DFT results

compound	space group	case	method	remark	volume per atom [A^3/atom]	lab value
CsErSe4	P4/nbm	-1.6% uniaxial strain along [001]	DFT-PBEsol	not the ground state	28	-
HfIr2TiO8	Pm	at 8 GPa	MACE-MPA-0 (machine-learned potential)	-	11	-
Cu (copper)	-	-	PBE+D3	-	11	volume = 11.81 Å³/atom (diffraction)
WZrS2	No. 25	-3% uniaxial deformation along [010]	PET-MAD-S 1.6 (machine-learned potential)	-	16	-
SnTiBa2O6	No. 123	12 GPa	rigid-ion Morse (force field)	-	13	-
InLi	No. 227	-	PET-OMat-S (machine-learned potential)	-	20	volume = 19.53 Å³/atom (diffraction)
VTiO4	No. 109	+1.5% (001) biaxial strain	MACE-MPA-0 (machine-learned potential)	-	11	-
Ta3Ir2Co6Al	Cm	at 12 GPa	vdW-DF-C09	-	13	-
Ti2NBr	P-6m2	-2% biaxial strain in the (0001) plane	DFT-PBE	-	13	-
FeLiS2O8	No. 12	-0.75% (100) biaxial strain	DFT-PBEsol	-	11	-
BiSrO2I	No. 63	-1% (010) biaxial strain	DFT-PBEsol	-	22	unstrained BiSrO2I (Cmcm): volume = 22.80 Å³/atom (diffraction)
ordered In0.5Ga0.5As0.5Sb0.5	No. 25	-	DFT-PBE	-	30	-